{"formula": "Ga4NAs3", "sg": "Cm", "case": "P = 10 GPa", "xc": "rSCAN", "electronic DOS in a window of about ±0.2 eV centered on the Fermi energy [states/eV per atom]": 0.023}
{"formula": "AgLi2IrH6", "sg": "P-3m1", "case": "+1% biaxial strain in the (0001) plane", "xc": "HSEsol", "calculated bandgap [eV]": 3.0}
{"formula": "Mn2Ga5", "sg": "P4/mbm", "case": "+2.4% biaxial strain in the (110) plane", "xc": "MACE-MPA-0 (machine-learned potential)", "ΔE vs. the undeformed cell [meV atom⁻¹]": 9.185, "mean in-plane stress σ_∥ (positive = tensile) [GPa]": 3.815}
{"formula": "Zr4TiCrN6", "sg": "C2/m", "xc": "hybrid DFT (HSE06)", "mean atomic volume [Å³ per atom]": 11}
{"formula": "rock-salt zinc oxide", "sg": "Fm-3m", "case": "-1.5% uniaxial deformation along [111], cell otherwise fixed", "xc": "rigid-ion Morse (force field)", "ΔE vs. the undeformed cell [meV atom⁻¹]": 2.298, "applied uniaxial stress (σ > 0 for tension) [GPa]": -5.466}
{"formula": "triiron aluminide (Fe3Al)", "sg": "Fm-3m", "case": "(111) in-plane biaxial strain of -2%", "xc": "SCAN+rVV10", "remark": "doubtful", "mean atomic volume [Å³ per atom]": 12}
{"formula": "HfNbSnS6", "sg": "Cm", "xc": "DFT (LDA)", "electronic DOS in a window of about ±0.2 eV centered on the Fermi energy [states/eV per atom]": 0.299}
{"formula": "Mg6Te5Se", "sg": "C2/m", "case": "+2.4% shear strain between [001] and [010]", "xc": "revTPSS", "hole effective mass m_h* harmonically averaged over directions [m0]": 0.334}
{"formula": "β-indium monoselenide", "case": "under uniaxial strain of -1% in the [0001] direction", "experiment": "InSe (P63/mmc): band gap 1.34 eV (as the energy of the lowest free exciton, at 17 K, by optical absorption, on a single crystal)", "xc": "evGW@r²SCAN", "calculated direct band gap [eV]": 1.433}
{"formula": "CoIr4Zn", "sg": "P4/mmm", "case": "same cell size and shape as CoPt4Zn", "xc": "DFT (r2SCAN)", "magnetization M [μB per atom]": 0.3}
{"formula": "C11H12FIN4O3", "sg": "P1", "case": "P = 1 GPa", "xc": "rVV10", "hole effective mass m_h* harmonically averaged over directions [m0]": 2.062}
{"formula": "GeH2I2", "sg": "C2/m", "xc": "MS2", "remark": "doubtful", "hole effective mass m_h* harmonically averaged over directions [m0]": 1.256}
{"formula": "C12H8AgN5O3", "sg": "C2", "case": "P = 2 GPa", "experiment": "C12H8AgN5O3 (C2) at ambient pressure: volume 11.46 Å³/atom (293 K, diffraction)", "xc": "r²SCAN+D3(BJ)", "mean atomic volume [Å³ per atom]": 10}
{"formula": "C10H6Ga2F4N4", "sg": "C2/m", "case": "+3% uniaxial deformation along [001], cell otherwise fixed", "xc": "r²SCAN+D3(BJ)", "CBM effective mass [m0]": 3.60}
{"formula": "TiSiC2", "sg": "Pmm2", "xc": "rev-vdW-DF2", "electronic DOS in a window of about ±0.2 eV centered on the Fermi energy [states/eV per atom]": 0.401}
{"formula": "ZnCoSe2", "sg": "P-4m2", "xc": "r²SCAN+rVV10", "E_f [eV/atom]": -0.4}